According to r2SCAN, orthorhombic ordered Sn0.125Si0.875 (No. 38) (+1% biaxial strain in the (001) plane) has an E_strain of 2.183 meV/atom and a half-trace of the in-plane stress tensor (compression negative) of 1.581 GPa. At the PBEsol level, trigonal O8Si3Ti (No. 156) (+3% biaxial strain in the (10-10) plane) shows a calculated band gap Eg of 3.95 eV. According to PBEsol, rhombohedral Ca2LaO6Ru (No. 148) (remark: not the ground state) has a mass per unit volume of 5.010 g/cm^3, an avg. NN distance rNN of 2.073 Å, a unit-cell edge length a of 5.882 Å, a lattice parameter c of 13.81 Å and a Ca-site bond length averaged over the 9 nearest neighbours of 2.693 Å. According to PBEsol, Sb2WO6 (Aea2) (+3% biaxial strain in the (010) plane) (remark: doubtful) has a hole effective mass (harmonic mean over directions) of 2.630 m_0. At the GW (G0W0@LDA) level, orthorhombic hydrogen (H) (No. 65) (+0.75% shear strain between [010] and [100]) shows a calculated minimum vertical band gap of 14.71 eV. Measurements on H2 (solid, P63/mmc) find an optical gap of 10.9 eV (electronic excitation threshold at zero pressure). According to MACE-MPA-0 (machine-learned potential), monoclinic Pb4Sn3Te7 (No. 12) (+3% uniaxial strain along [100], other dimensions held) has an E_strain of 7.533 meV/atom and a uniaxial tensile stress (negative in compression) of 2.228 GPa. At the PET-MAD-S 1.6 (machine-learned potential) level, Hf4RuN5 (I4/mmm) shows a lowest optical phonon frequency at Γ (imaginary shown as negative) of -180.2 cm^-1. At the PBEsol level, α-sodium aluminate (+2.4% biaxial strain in the (0001) plane, other dimensions held) (remark: doubtful) shows a hole effective mass (harmonic mean over directions) of 2.126 m_0. According to PBEsol, MoIr (R-3m) (+4.5% biaxial strain in the (0001) plane) has a volume per atom of 15.6 Å³ per atom. In experiments on unstrained MoIr (Pmma), the volume is 14.64 Å³/atom (diffraction). According to PBEsol, stishovite (SiO2) (P42/mnm) has a volume per atom of 8.0 Å³ per atom. Measurements on it find a volume of 7.77 Å³/atom (300 K, diffraction). At the PBE level, NaNbS2 (P63/mmc) shows a volume per atom of 18.1 Å³ per atom. Measurements on it find a volume of 17.81 Å³/atom (diffraction). According to PBE, ScInN2 (R-3m) has a C13 of 86.13 GPa, a C33 of 333.3 GPa and a C44 of 74.28 GPa.